Calculated properties

## LiBeAs (space group P4/nmm), -3% biaxial strain in the (100) plane
DFT-PBEsol results
remark: without LO-TO splitting
highest zone-center phonon: 586 cm-1

## rhombohedral HgAlPSe (space group R3m)
DFT-r2SCAN results
remark: without LO-TO splitting
highest zone-center phonon: 408 cm-1

## trigonal HfZr₄Se₁₀ (space group P3̄m1)
r2SCAN+rVV10 results
remark: without LO-TO splitting
highest zone-center phonon: 266 cm-1

## tetragonal RuRh₂Pt (space group I4̄m2), uniaxial ε_[001] = +1.5%, ε⊥ = 0
DFT-HSE06 results
remark: without LO-TO splitting
highest zone-center phonon: 209 cm-1

## hexagonal TiS (space group P6̄m2)
CHGNet 0.3.0 (machine-learned potential) results
remark: without LO-TO splitting
highest zone-center phonon: 241 cm-1

## tetragonal Rb₂TaSI₅ (space group I4mm), lattice fixed to that of Rb₂TaSBr₅
DFT-PBEsol results
remark: without LO-TO splitting
highest zone-center phonon: 472 cm-1

## foordite SnNb₂O₆, -2.4% [100] uniaxial strain
DFT-PBEsol results
remark: without LO-TO splitting
highest zone-center phonon: 877 cm-1

## cubic RhPt₃ (space group Pm3̄m)
DFT (LDA) results
remark: without LO-TO splitting
highest zone-center phonon: 215 cm-1

## rhombohedral Cd₅S₂Te₃ (space group R3m)
PET-OMat-S (machine-learned potential) results
remark: without LO-TO splitting
highest zone-center phonon: 264 cm-1

## Ag2Ga2SSe3 (space group C2), +0.8% biaxial strain in the (001) plane
DFT-PBEsol results
remark: without LO-TO splitting
highest zone-center phonon: 326 cm-1

## triclinic Sn₃As₂SeS₅ (space group P1)
SOGGA results
remark: without LO-TO splitting
highest zone-center phonon: 348 cm-1

## Sr2RuHgO6 (space group C2/m), on the lattice of Sr2RuZnO6
DFT-PBEsol results
remark: without LO-TO splitting
highest zone-center phonon: 753 cm-1

## anti-CdI2-type Ti₂O
PET-OMat-S (machine-learned potential) results
remark: without LO-TO splitting
highest zone-center phonon: 497 cm-1

## monoclinic Fe₂Pt₃Mn (space group C2/m)
DFT-r2SCAN results
remark: not the ground state; without LO-TO splitting
highest zone-center phonon: 237 cm-1

## tetragonal CaTi₂Ir₂ (space group I4/mmm), pressure: 2.5 GPa
SevenNet-l3i5 (machine-learned potential) results
remark: without LO-TO splitting
highest zone-center phonon: 257 cm-1

## monoclinic TaNb₂N (space group C2/m)
MACE-MPA-0 (machine-learned potential) results
remark: without LO-TO splitting
highest zone-center phonon: 584 cm-1

## orthorhombic HfNb₅Pd₂ (space group Immm)
DFT-PBEsol results
remark: without LO-TO splitting
highest zone-center phonon: 225 cm-1

## rhombohedral Cd₃ZnSTe₃ (space group R3m), (112̄0) in-plane biaxial strain of -3%
PET-OMat-S+D3(BJ) (machine-learned potential) results
remark: without LO-TO splitting
highest zone-center phonon: 278 cm-1

## trigonal Ba₂CaTe₃ (space group P3̄m1)
DFT-PBEsol results
remark: without LO-TO splitting
highest zone-center phonon: 186 cm-1

## NbCoSi (space group F-43m)
PET-OMat-S (machine-learned potential) results
remark: without LO-TO splitting
highest zone-center phonon: 320 cm-1

## cubic Mn₂CoGa (space group F4̄3m)
SevenNet-l3i5 (machine-learned potential) results
remark: without LO-TO splitting
highest zone-center phonon: 217 cm-1

## Y2ZrO5 (space group Cmc21), on the lattice of Bi2ZrO5
DFT-r2SCAN results
remark: without LO-TO splitting
highest zone-center phonon: 825 cm-1

## monoclinic ScSbSe₃ (space group P2₁/m)
PET-OMAD-S (machine-learned potential) results
remark: without LO-TO splitting
highest zone-center phonon: 273 cm-1

## rhombohedral MgO (space group R3m)
MACE-MPA-0 (machine-learned potential) results
remark: without LO-TO splitting
highest zone-center phonon: 606 cm-1
lab value: MgO (rocksalt, Fm-3m): highest zone-centre phonon = 401 cm⁻¹ (powder, IR absorption)